DFT results

Compound & Theory & Volume [Å³ per atom] & experiment \\
\hline
B1 TaC & PET-MAD (a learned potential that was trained on r2SCAN), at its own relaxed structure and not DFT's & 11.1 & volume = 11.04 Å³/atom (diffraction) \\